Calculated properties

[GGA-PBEsol] cubic TiBaO3 in Pm-3m, cubic, lattice parameters set to SrTiO3 values (remark: without LO-TO splitting): highest optical phonon frequency at Γ = 514 1/cm; vs experimental value: unstrained TiBaO3 (P4mm): highest zone-centre phonon 515 cm⁻¹ (single crystal, Raman)
[B3LYP] trigonal Te, +1% uniaxial strain parallel to [1-100]: calculated energy band gap = 0.67 eV; vs experimental value: unstrained Te (P3121): band gap 0.33 eV (bulk)
[GGA-PBEsol] hexagonal MoWS2Te2 in P-6m2, hexagonal (remark: doubtful: it includes the strain energy of another functional's geometry): enthalpy of formation = -0.49 eV/atom
[GGA-PBEsol] zircon-type ScPO4 in I41/amd, +1.5% uniaxial strain along [110], other dimensions held (remark: doubtful): hole effective mass (harmonic mean over directions) = 2.561 m0
[GGA-PBE] AlI3, sheet: IP = 6.22 eV
[GGA-PBEsol] tetragonal SnIn2Au2Sb in P-4m2, tetragonal: enthalpy of formation = -0.15 eV/atom
[GGA-PBEsol] tetragonal Mg2GeSiN4 in I-4, tetragonal, at 10 GPa: volumetric change = -5.335 %
[r²SCAN] monoclinic ZrGe2SiTe8 in C2/m, monoclinic (remark: doubtful: it includes the strain energy of another functional's geometry): enthalpy of formation = -0.07 eV/atom
[revPBE] trigonal LuLaO3 in P3m1, trigonal, +2.25% shear deformation between [0001] and [1-100]: calculated energy band gap = 4.17 eV; vs experimental value: LuLaO3 (Pnma): optical gap 5.6 eV (at an unstated temperature, on a single crystal)
[r²SCAN] HgCd3S3Te in Cm: V/N = 27.7 Å³ per atom
[PET-OMat-S (machine-learned potential)] TaP in P-6m2, at 10 GPa: V/N = 15.2 Å³ per atom
[GGA-PBEsol] monoclinic AlBNP in Cm, monoclinic: V/N = 11.8 Å³ per atom